First-principles data

When DyHO [I4/mmm] is calculated with DFT (r2SCAN), the density is 7.26 g/cm³.
We ran r²SCAN+rVV10 on Cs2Li2TiSe4 [P42/mcm] and found that its energy of formation is -1.51 eV per atom.
When Ir3MnNdB [P6/mmm] is calculated with DFT (r2SCAN) (remark: 4f moments left out), the largest atomic moment is 3.65 μB, the magnetisation is 0.00 T, the size of the spin polarisation at Fermi level is 0.0 % and the lead of parallel spins over the best other order is -86 meV per magnetic atom.
When beryllium fluoride [I-42d] is calculated with hybrid DFT (HSE06), the computed band gap is 10.72 eV.
When HgTl4Te3 [I4/mcm] is calculated with r²SCAN+rVV10, the energy of formation is -0.27 eV per atom.
When PtNiHf2 [Pmn2_1] is calculated with DFT (r2SCAN), the density is 14.54 g/cm³, the energy above competing phases is 27 meV/atom, the cohesive energy is 6.60 eV/atom and the states at Fermi level is 0.68 per eV per atom.
When Hg3Ag2S4 [Pban] is calculated with r²SCAN+rVV10, the bulk modulus is 30 GPa.
When Ir2NiTa [Ama2] is calculated with DFT (r2SCAN), the volume is 14.0 Å³ per atom.
We ran DFT (PBE) on Na2BeF4 [P-3m1] and found that its computed least direct gap is 6.28 eV.
We ran hybrid DFT (HSE06) on Ba2YO6As [Amm2] and found that its energy of formation is -2.64 eV per atom.
We ran DFT (r2SCAN) on Co4MnPr [P-6m2] (remark: 4f moments left out) and found that its net moment is 1.58 μB per atom.
We ran DD-r²SCANH with spin-orbit coupling on InTcO4 [I41/a] and found that its excess of the least direct gap over the band gap by DD-r2SCANH is 0.14 eV.
We ran DFT (r2SCAN) on WIn2O6 [P2_12_12] and found that its net moment is 0.00 μB per atom.
When Li2RbF3 [Pnma] is calculated with DFT (r2SCAN), the net moment is 0.00 μB per atom.
We ran hybrid DFT (HSE06) on CdSb2O6 [P-31m] and found that its computed least direct gap is 3.87 eV.
When YBi2O4I [P4/mmm] is calculated with r²SCAN+rVV10, the energy of formation is -2.15 eV per atom.
When silver tungsten sulfide [P-42c] is calculated with DFT (r2SCAN), the volume is 29.1 Å³ per atom.
We ran hybrid DFT (HSE06) on ordered Sr0.5Ca0.5CuP [P6_3/mmc] and found that its volume is 19.8 Å³ per atom.
We ran r²SCAN+rVV10 on Fe2Mn5Cd2S10 [C2] and found that its net moment is 0.79 μB per atom.
We ran DFT (r2SCAN) on Li2TiV2O5 [C2/m] and found that its computed least direct gap is 0.65 eV.
When Tc2MnB3 [Cmcm] is calculated with DFT (r2SCAN), the shear modulus is 163 GPa and the Young's modulus is 413 GPa.
When La2BaO4 [I-42d] is calculated with a learned potential, on a structure that the potential relaxed and DFT didn't, the volume by a learned potential, on a structure that it relaxed and DFT didn't is 16.19 Å³ per atom, the formation energy by a learned potential, on a structure that it relaxed and DFT didn't is -3.406 eV per atom and the energy above rivals by a learned potential, on a structure that it relaxed and DFT didn't is 106 meV per atom.
When NaBiB2O6 [R-3c] is calculated with DFT (r2SCAN), the energy of formation is -1.94 eV per atom.
When FeF3 [R32] is calculated with DFT (r2SCAN), the volume is 13.4 Å³ per atom. Experimentally, FeF3 (R-3c) has a volume of 12.98 Å³/atom (diffraction).
We ran r²SCAN+rVV10 on Sr2Ba3Cl9 [P2_1/m] (spin-paired calculation) and found that its density is 3.72 g/cm³, its cohesive energy is 4.44 eV/atom and its states at Fermi level is 0.13 per eV per atom.
We ran r²SCAN+rVV10 on cesium hexachlororuthenate(IV) [Fm-3m] and found that its largest atomic moment is 1.36 μB, its magnetisation is 0.09 T and its lead of parallel spins over the best other order is 1 meV per magnetic atom.
When YB2Br [I4/mmm] is calculated with DFT (PBE), the volume is 19.2 Å³ per atom.
When MnPbCs4S4 [I-4] is calculated with DFT (PBE), the net moment is 0.00 μB per atom.
We ran DFT (r2SCAN) on Ga2Sr3P4 [Pnnm] and found that its energy of formation is -1.03 eV per atom.
We ran r²SCANh on LuSBr [Pnma] and found that its volume is 28.2 Å³ per atom.
When DyAsS [Pnma] is calculated with DFT (PBE), the volume is 20.9 Å³ per atom.
We ran DFT (r2SCAN) on In2Pt3 [P6_3/mmc] and found that its energy of formation is -0.58 eV per atom.